Computed values

formula	space group	case	theory	remark	result	measured
NbSbO₅	Cc	biaxially strained by -0.8% in the (001) plane	DFT (PBE)	-	longest Sb bond length in the first coordination shell 2.066 Å; ε_⊥ (normal to the (001) plane) 0.590 %	-
Pt₆GeSi₂	P-62m	biaxially strained by -2% in the (0001) plane	PET-OMat-S (machine-learned potential)	-	volume per atom 15 Å3/atom	-
Ta₃Mo₂	Fmmm	-	SevenNet-l3i5 (machine-learned potential)	-	G_H 31.29 GPa; Hill-averaged Young's modulus 89.48 GPa; Poisson's ratio ν_H in the Hill approximation 0.430; longitudinal wave velocity of the polycrystalline aggregate 4.247 km s⁻¹; aggregate shear-wave velocity V_S 1.488 km s⁻¹; elastic Debye temperature θ_D 194.8 K	-
Be₂NiInAl₂	Pm	at a pressure of 12 GPa	DFT (PBE)	-	crystallographic density D_x 5.089 g cm⁻³	-
WMo₃S₈	Pmm2	-	PBE+D3(BJ)	doubtful	electron effective mass 0.67 m0	-
wurtzite GaSb	-	+1.2% [11-20] uniaxial strain	DFT (PBEsol)	-	mean strain normal to the load axis -0.262 %	-
Cd2SeTe	P3m1	-	PET-OMat-S (machine-learned potential)	-	ΔH_f -0.5 eV atom⁻¹	-
WMoN2	P-3m1	-	PET-OMAD-S (machine-learned potential)	-	volume per atom 10 Å3/atom	-
Ta₂SiC	P4/mmm	-	DFT (PBE)	-	unit cell dimension a 3.417 Å; c-axis lattice parameter 4.848 Å; crystallographic density D_x 11.79 g cm⁻³; ⟨d_NN⟩ 2.416 Å	-
BaAlBO₃F₂	P-62c	+1.5% [0001] uniaxial strain	PET-OMAD-S+D3(BJ) (machine-learned potential)	-	volume per atom 12 Å3/atom	unstrained BaAlBO3F2 (P63/m): volume 12.12 Å³/atom (diffraction)
Nd₂O₂S	P-3m1	-	MACE-MPA-0 (machine-learned potential)	-	volume per atom 19 Å3/atom	volume 18.31 Å³/atom (diffraction)
Fe₆GaSb	P-6m2	ferromagnetic	DFT (PBE)	-	volume per atom 13 Å3/atom	-
Ba₂FeNbO₆	Amm2	biaxially strained by -0.5% in the (001) plane	CHGNet 0.3.0 (machine-learned potential)	-	volume per atom 14 Å3/atom	-
CoCuAl₃	P3m1	-	PET-OMat-S (machine-learned potential)	-	min. optical phonon freq. at Γ (imag. as negative) 168.1 cm-1	-
TiIrPd₂Si₄	Pm	-	DFT (PBEsol)	-	ΔH_f -0.6 eV atom⁻¹	-
Cu2O	Pn-3m	+1.5% uniaxial strain along [111]	DFT (PBEsol)	-	computed band gap 0.5 eV	unstrained Cu2O (cuprite, Pn-3m): band gap 2.17 eV
Ga₅AlN₃Sb₃	Pm	biaxially strained by +1% in the (010) plane	DFT (PBE)	-	unit cell dimension a 7.918 Å; lattice parameter b 3.256 Å; c-axis lattice parameter 10.92 Å; crystallographic density D_x 4.657 g cm⁻³; ⟨d_NN⟩ 2.181 Å; d_min(Al–first shell) 1.844 Å	-
zincblende GaN	F-43m	biaxially strained by +3% in the (001) plane	r2SCAN meta-GGA	without LO-TO splitting	highest-frequency Γ mode without LO–TO splitting 528 cm-1	unstrained GaN (F-43m): highest zone-centre phonon 552 cm⁻¹
BaCr₂As₂	I4/mmm	-	DFT (PBE)	-	ΔH_f -0.5 eV atom⁻¹	-
LuAlTa₂O₈	P2	-	DFT (PBEsol)	-	ΔH_f -3.2 eV atom⁻¹	-
rutile SnO₂	P4₂/mnm	biaxially strained by +2.4% in the (001) plane	DFT (PBEsol)	without LO-TO splitting	highest-frequency Γ mode without LO–TO splitting 693 cm-1	unstrained SnO2 (rutile, P42/mnm): highest zone-centre phonon 779.5 cm⁻¹ (powder, 80 K, Raman spectroscopy)
Cs₂Se₃	Cmc2₁	in the Cs₂Te₃ lattice	DFT-LDA	-	hole eff. mass (directional harmonic avg.) 2.800 m0	-
Ta₂O₅	Pmmn	biaxially strained by -1% in the (100) plane	DFT (PBE)	-	volume per atom 14 Å3/atom	unstrained Ta2O5 (Pmmm): volume 12.73 Å³/atom (diffraction)
Rb₃NbO₈	I-42m	biaxially strained by -1% in the (100) plane	MACE-MPA-0 (machine-learned potential)	-	volume per atom 18 Å3/atom	-